LuCuAs2 (P4/nmm): theory against experiment

### Debye temperature
| source | value | notes |
|---|---|---|
| r²SCAN | 295 K | calculated |
| expt. | 215 K | polycrystal, calorimetric, heat-pulse calorimetry |